DFT results

Task: estimate the DFT-r2SCAN result for trigonal Ni2SnBi (P-3m1, No. 164) (4/4 superlattice).
Answer: heat of formation -0.1 eV/atom

Task: estimate the DFT-PBE result for orthorhombic ordered PdGe0.5Si0.5 (Pmn2_1, No. 31).
Answer: cell volume per atom 16 Å^3/atom

Task: estimate the DFT-PBE result for cubic BaTiO3 (Pm-3m).
Answer: calculated Eg 1.8 eV
When BaTiO3 (Pm-3m) is measured, the band gap is 3.41 eV (thermal gap from high-temperature equilibrium conductivity (above 600 C), conductivity minimum vs PO2).

Q: What does PET-OMat-S (machine-learned potential) give for trigonal CoPtNi4Cu2 (P3m1, No. 156) (1/1 superlattice)?
A: The heat of formation is 0.1 eV/atom.

Task: estimate the DFT-PBE result for trigonal SrZn2N2 (P-3m1, No. 164).
Answer: calculated density 5.940 g/cm3, avg. NN distance rNN 2.251 Å, lattice constant a 3.563 Å, cell length c 6.266 Å and Zn–neighbour distance averaged over the 4 closest atoms 2.164 Å

Q: What does rSCAN give for Ta2SnPbS4 (P-3m1) (1 + 1 superlattice)?
A: The density of states N(E) averaged over approximately EF ± 0.4 eV is 0.284 states/eV per atom.

Q: What does DFT-PBEsol give for tetragonal RbNbO3 (P4mm, No. 99) (remark: doubtful)?
A: The hole effective mass (harmonic mean over directions) is 1.603 m_e.

Task: estimate the DFT-PBEsol result for orthorhombic CaBi2 (Cmcm, No. 63).
Answer: lattice constant a 4.722 Å, b-axis lattice constant 16.84 Å, cell length c 4.508 Å, calculated density 8.489 g/cm3, avg. NN distance rNN 3.252 Å and Bi–neighbour distance averaged over the 12 closest atoms 3.525 Å
Experiment gives CaBi2 (Cmcm) a = 4.697, b = 17.069, c = 4.613 Å (diffraction, on the paper's own axes).